Within PBEsol, a freestanding sheet of molybdenum ditelluride (remark: doubtful: it includes the strain energy of another functional's geometry) is found to have a formation energy of -0.2 eV per atom.
In3PAsSb [#44] was studied in r2SCAN, where its formation energy equals -0.3 eV per atom.
As measured, AgInTe2 (I-42d) has a formation enthalpy of -115 kJ/mol (at 298 K, by electromotive force measurements). AgInTe2 [I-42d] was studied in PBE (remark: doubtful: it includes the strain energy of another functional's geometry), where its formation energy equals -0.3 eV per atom.
Within PBE+D3(BJ), Zn2SeTe [#156] is found to have a formation energy of -0.5 eV per atom.
A freestanding sheet of cobalt dioxide was studied in r2SCAN+D3(BJ), where its formation energy equals -1.0 eV per atom.
Within PBE, Ga3Sb2As [#115] is found to have a formation energy of -0.2 eV per atom.
Within PBEsol, Ta2W2CN [#10] is found to have a formation energy of -0.5 eV per atom.
A freestanding sheet of WSeTe was studied in SCAN (remark: doubtful: it includes the strain energy of another functional's geometry), where its formation energy equals -0.2 eV per atom.
HfZrCr2C2N2 [#156] (superlattice, 2/2 stacking) was studied in PBEsol, where its formation energy equals -0.4 eV per atom.
Ga6As4BiSb [#31] (superlattice, 2/2 stacking) was studied in PBE, where its formation energy equals -0.2 eV per atom.
Mn2NiCuBiSb [P-4m2] (2 + 2 superlattice) was studied in PBE (remark: doubtful: it includes the strain energy of another functional's geometry), where its formation energy equals 0.1 eV per atom.
Within PET-OMat-S (machine-learned potential), Ti2TaNbSi2Ge2 [#25] (superlattice, 2/2 stacking) is found to have a formation energy of -0.3 eV per atom.
Within PET-OMAD-S (machine-learned potential), ScInN2 [P3m1] (4 + 4 superlattice) is found to have a formation energy of -0.9 eV per atom.
Within PET-MAD-S 1.6 (machine-learned potential), Ta2Mo2CN [#10] is found to have a formation energy of -0.5 eV per atom.
GaNiZn2Sb2 [#115] (superlattice, 1/1 stacking) was studied in LDA (remark: doubtful: it includes the strain energy of another functional's geometry), where its formation energy equals 0.0 eV per atom.
Within PET-OMat-S (machine-learned potential), SnGeSi4 [#51] (superlattice, 2/2 stacking) is found to have a formation energy of 0.1 eV per atom.
Pt2NiPdGe4 [Pm] (2 + 2 superlattice) was studied in LDA, where its formation energy equals -0.4 eV per atom.
HfTiCO [#160] was studied in LAK (remark: doubtful: it includes the strain energy of another functional's geometry), where its formation energy equals -1.9 eV per atom.
BaSrZrSnO6 [P4mm] (1 + 1 superlattice) was studied in MACE-MPA-0+D3(BJ) (machine-learned potential), where its formation energy equals -3.0 eV per atom.
Ta2Nb2AsP3 [#6] (superlattice, 2/2 stacking) was studied in PBEsol (remark: doubtful: it includes the strain energy of another functional's geometry), where its formation energy equals -1.0 eV per atom.
Mg4ZnCdAs4 [#115] (superlattice, 2/2 stacking) was studied in PBE, where its formation energy equals -0.4 eV per atom.
Within PET-MAD-S 1.6 (machine-learned potential), a freestanding sheet of zinc indium sulfide (remark: doubtful: it includes the strain energy of another functional's geometry) is found to have a formation energy of -0.8 eV per atom.
InGa2AsSb2 [#156] was studied in PBE+D3, where its formation energy equals -0.2 eV per atom.
CeHfO4 [P4/mmm] (1 + 1 superlattice) was studied in PBEsol, where its formation energy equals -3.4 eV per atom.
SrCaScReO6 [#166] (superlattice, 2/2 stacking) was studied in PBEsol, where its formation energy equals -2.7 eV per atom.
ZrNbN2 [#187] was studied in PBE, where its formation energy equals -1.4 eV per atom.
Hf3ZrSiCN2 [#1] (superlattice, 2/2 stacking) was studied in PBEsol, where its formation energy equals -1.2 eV per atom.
Within revPBE, HfSSe [#156] (remark: doubtful: it includes the strain energy of another functional's geometry) is found to have a formation energy of -1.4 eV per atom.
Co2Zn2O2TeSe [#156] (superlattice, 2/2 stacking) was studied in PBEsol, where its formation energy equals -0.3 eV per atom.
Within rev-vdW-DF2, a freestanding sheet of gallium(II) sulfide is found to have a formation energy of -0.7 eV per atom.
Within r2SCAN, HfZrSiGeO8 [#82] (superlattice, 1/1 stacking) (remark: doubtful: it includes the strain energy of another functional's geometry) is found to have a formation energy of -3.1 eV per atom.
Within r2SCAN, a freestanding sheet of tantalum disulfide (remark: doubtful: it includes the strain energy of another functional's geometry) is found to have a formation energy of -1.2 eV per atom.